GGA-PBEsol run on Ti3Nb (space group I4/mmm), (100) surface, 5.9 Å film finished: calculated Eg = 0.00 eV; vs expt.: bulk Ti3Nb (phase not stated): band gap = 0 eV (a metal, no gap)
RPBE run on Ni₂GeSi (space group Pmn2₁), (100) surface plane, film thickness 5.1 Å finished: calculated Eg = 0.00 eV
GGA-PBEsol run on NbO (space group Pm-3m), (110) surface, 9.9 Å film finished: calculated Eg = 0.00 eV; vs expt.: bulk NbO (Pm-3m): band gap = 0 eV (a metal, no gap)
optB88-vdW run on AgAl (space group R3̄m), (112̄0) surface plane, film thickness 5.8 Å finished: calculated Eg = 0.00 eV